Computed values

Q: What does GGA-PBEsol give for AsO₆PbSb (P312, No. 149)?
A: The V/N is 13.7 Å³/atom.

Task: estimate the GGA-PBEsol result for CsFe2As2 (I4/mmm).
Answer: V/N 20.9 Å³/atom

Q: What does GGA-PBE give for AlCu (R-3m)?
A: The V/N is 13.9 Å³/atom.
Experimentally, AlCu (C2/m) has a volume of 14.03 Å³/atom (diffraction).

Task: estimate the MACE-MPA-0+D3(BJ) (machine-learned potential) result for Sr2ZnB2O6 (C2/m).
Answer: V/N 11.7 Å³/atom